Simulation summary

compound; symmetry; case; theory; result; experiment
Cd2PAt; I-42d; -; N12-SX; calculated lowest direct band-gap energy E_dir 1.586 eV; -
Sr2ScSbO6; C2/m; -; DD-RSH-CAM+SOC; calculated lowest direct band-gap energy E_dir 7.545 eV; -
In4S4TeSe; C2/m; -; HISS+SOC; "calculated lowest direct band-gap energy E_dir 0.767 eV; harmonic mean of the directional hole effective masses 0.350 mₑ"; -
LaGaSe2; P21; -; r²SCAN+D3(BJ); calculated lowest direct band-gap energy E_dir 1.109 eV; -
InGaSTe2; Cc; -; TPSSh; calculated lowest direct band-gap energy E_dir 2.021 eV; -
Hf3N4; C2/m; -1.5% biaxial strain in the (001) plane; HSE06; calculated lowest direct band-gap energy E_dir 1.869 eV; unstrained Hf3N4 (I-43d): band gap 2.05 eV (soft X-ray absorption and emission spectroscopy)
ordered Cd0.5Zn0.5S; R3m; sheared by +4.5% between the [0001] and [11-20] axes; HSE06; "calculated lowest direct band-gap energy E_dir 2.355 eV; E_strained − E_unstrained 2.914 meV per atom; shear stress τ 0.916 GPa"; -
ordered Mg0.8Zn0.2S; I-4m2; -; mBJ; calculated lowest direct band-gap energy E_dir 4.571 eV; -
ilmenite-type NaNbO3; R-3; -; HSE06; calculated lowest direct band-gap energy E_dir 5.666 eV; NaNbO3 (Pbcm): smallest direct gap 4.45 eV (295 K, spectroscopic ellipsometry)
zinc-blende CdSe; F-43m; +2% biaxial strain in the (110) plane; PBE0; calculated lowest direct band-gap energy E_dir 1.709 eV; unstrained CdSe (sphalerite, F-43m): band gap 1.7 eV (300 K, direct)
GaS; R-3m; -; LC-ωPBE; calculated lowest direct band-gap energy E_dir 7.439 eV; GaS (3-layer polytype, R-3m): band gap 2.55 eV (film, room-temperature photoluminescence)
MgCd2S3; P3m1; -1% biaxial strain in the (0001) plane; HSE06; calculated lowest direct band-gap energy E_dir 2.535 eV; -
pseudobrookite-type Al2TiO5; -; ε_[010] = -2.4%, uniaxial; HSE06; calculated lowest direct band-gap energy E_dir 4.999 eV; -
CsMgBr3; P63/mmc; same cell size and shape as CsMgI3; HSE06; calculated lowest direct band-gap energy E_dir 4.818 eV; -
PbZnSn2Se4; C2/m; same cell size and shape as PbCdSn2Se4; vdW-DF3-opt2; calculated lowest direct band-gap energy E_dir 0.597 eV; -
FrKF2; R-3m; -; M11-L; calculated lowest direct band-gap energy E_dir 5.707 eV; -
NiAs-type BaO; P63/mmc; -; B3LYP; calculated lowest direct band-gap energy E_dir 4.261 eV; BaO (NaCl type, Fm-3m): smallest direct gap 3.98 eV (single crystal, 2 K, direct gap at X point)
Sc3GaN4; Pmmm; +2.4% biaxial strain in the (010) plane; r²SCAN; calculated lowest direct band-gap energy E_dir 0.894 eV; -
InGaAl4P2As4; Cm; same cell size and shape as InGaAl4P2Sb4; HISS+SOC; calculated lowest direct band-gap energy E_dir 1.625 eV; -
Y2C3N6; C2/m; biaxially strained by -1.2% in the (001) plane; LC-ωPBE; "calculated lowest direct band-gap energy E_dir 8.932 eV; E_strained − E_unstrained 2.071 meV per atom; avg. in-plane stress (+ = tension) -2.230 GPa"; -
SbNS2F6; C2/m; under an applied pressure of 2 GPa; DD-PBE0; calculated lowest direct band-gap energy E_dir 4.836 eV; -
hexagonal Ga2S3; P61; biaxially strained by +1% in the (0001) plane; GW (G0W0 from PBEsol); calculated lowest direct band-gap energy E_dir 3.049 eV; unstrained Ga2S3 (Cc): band gap 3.4 eV
tetragonal scheelite BiVO4; I41/a; -; GW (G0W0 from PBE); calculated lowest direct band-gap energy E_dir 3.403 eV; -
zircon-type LaVO4; -; under an applied pressure of 1.5 GPa; HSE06; calculated lowest direct band-gap energy E_dir 4.691 eV; -